First-principles data

- Z-phase TaCrN (110) [No. 129], 8.5 Å slab: DFT (PBEsol) calculated band gap 0.00 eV
- SrBeAsH [No. 156]: r2SCAN meta-GGA electron effective mass 0.56 m_e
- Ca2InGaN2 [No. 99], Yb-on-Ca substitution (Yb_Ca) (site 1 of 2), 1-in-8 replacement: HSE06 hybrid DFT (remark: doubtful: a missing or small moment may come from starting with too little spin, or none) substitution energy -0.10 eV
- Ca2Ag3Ga4Al [No. 115], neutral vacant Ca site (Va_Ca), 30-atom supercell: DFT-LDA density of states within about 0.4 eV of the Fermi level 0.452 states/eV per atom
- rock salt titanium carbide [No. 225], As-on-Ti substitution (As_Ti), 1-in-16 replacement: rev-vdW-DF2 density of states within about 0.4 eV of the Fermi level 0.222 states/eV per atom
- BaGe6 [P21/m], neutral Ge vacancy (site 2 of 3), 28-atom cell, Ba-rich: PET-OMat-S (machine-learned potential) formation energy 0.47 eV
- SrRuNiO6 (11-20) [No. 149], 5.0 Å slab: HSE06 hybrid DFT magnetic moment 0.44 μB/atom
- Mg2PN3 [No. 36]: GW (G0W0@r²SCAN) calculated widest gap near the Fermi level 5.502 eV, calculated gap between filled and empty levels 5.502 eV [experiment: band gap 5.0 eV (powder, diffuse reflectance)]
- TiV6Mo5, (010) film, approximately 13 Å thick, {110} in cubic notation, with tungsten replacing the outermost vanadium: DFT (PBEsol) density of states within about 0.2 eV of the Fermi level 0.901 states/eV per atom
- PdNiSb (110) [No. 216], 8.3 Å slab: TM (remark: doubtful: it includes the strain energy of another functional's geometry) surface energy 1.43 J/m2
- rhombohedral bismuth, substitutional Co (Co_Bi), 1-in-32 replacement: DFT (PBEsol) (remark: doubtful: it relaxed to a cell whose proportions differ from the given one's by over 8%) substitution energy 1.73 eV
- TaPt [No. 129], Ni-on-Pt substitution (Ni_Pt), 1-in-16 replacement: r2SCAN meta-GGA lattice constant a 3.333 Å, lattice constant c 5.964 Å, mean distance from the doped site to its 14 nearest neighbours 2.928 Å, change in volume per atom -0.820 %
- BaCaPb (001) [No. 62], 9.6 Å slab: r2SCAN meta-GGA mean distance to the nearest neighbour 3.307 Å, distance between the film's outermost nuclei 8.435 Å, shortest distance between two atoms 3.184 Å
- Rh4Ge3Si [No. 6]: DFT (PBEsol) density of states within about 0.4 eV of the Fermi level 0.424 states/eV per atom
- YScSb2 [No. 164], neutral vacant Y site (Va_Y), 36-atom supercell: HSE06 hybrid DFT density of states within about 0.4 eV of the Fermi level 0.192 states/eV per atom
- Hf4AuZn3 [No. 25]: MS0 density of states within about 0.4 eV of the Fermi level 0.862 states/eV per atom
- BiAs3Se6 [No. 11]: r2SCAN meta-GGA electron effective mass 0.18 m_e
- Li12Cu3Se2Br13 [Cm], far pair: HSE06 hybrid DFT (remark: doubtful: it includes the strain energy of another functional's geometry) interaction energy of the pair (negative for attraction) 1.206 eV
- BaSr3Si6 [Amm2]: r2SCAN meta-GGA volume 25.4 Å³/atom
- Y2FeGa6 [No. 225]: r2SCAN meta-GGA volume 18.1 Å³/atom
- HoRh2B2C [No. 139]: PET-OMat-S (machine-learned potential) (remark: not the ground state) formation energy -0.61 eV/atom
- Ta3Mo13 [Amm2], Nb substituting for Ta (site 1 of 2), 1 in 6: DFT (PBEsol) density of states within about 0.4 eV of the Fermi level 0.535 states/eV per atom
- SrLaAsSe [No. 160], Bi-on-Se substitution (Bi_Se), 1-in-7 replacement: HSE06 hybrid DFT (remark: doubtful: it includes the strain energy of another functional's geometry) substitution energy 3.61 eV
- InAsS3, sheet: DFT-LDA electron affinity 4.90 eV
- Pd5S2 (001) [No. 15], 8.0 Å slab: r2SCAN meta-GGA density of states within about 0.2 eV of the Fermi level 0.489 states/eV per atom
- InAlI4 [No. 11], neutral native I interstitial (I_i), 24-atom supercell: r2SCAN meta-GGA net spin moment of the cell 1 μB, largest spin moment on one atom 0.313 μB
- Ga5AlN3P3 [No. 8]: r²SCAN+rVV10 calculated widest gap near the Fermi level 0.436 eV, calculated gap between filled and empty levels 0.436 eV
- K2PdS2 (010) [No. 36], 17.2 Å slab: DFT-LDA ionization potential 3.38 eV
- BaCu2Al, (10-10) film, about 7 Å thick (on the ordered crystal's own axes), with Ag for the outermost Cu: DFT (PBEsol) (remark: doubtful) density of states within about 0.2 eV of the Fermi level 0.556 states/eV per atom
- MgY2Sc (110) [No. 123], 5.0 Å slab: r2SCAN meta-GGA work function 3.01 eV
- Ti2W3C2N3 [No. 156]: r2SCAN meta-GGA density of states within about 0.4 eV of the Fermi level 0.295 states/eV per atom, spin polarisation near the Fermi level -11.19 %
- NiCdF6 [No. 148], Ag-on-Cd substitution (Ag_Cd), 1-in-4 replacement: WC calculated widest gap near the Fermi level 0.712 eV, calculated gap between filled and empty levels 0.000 eV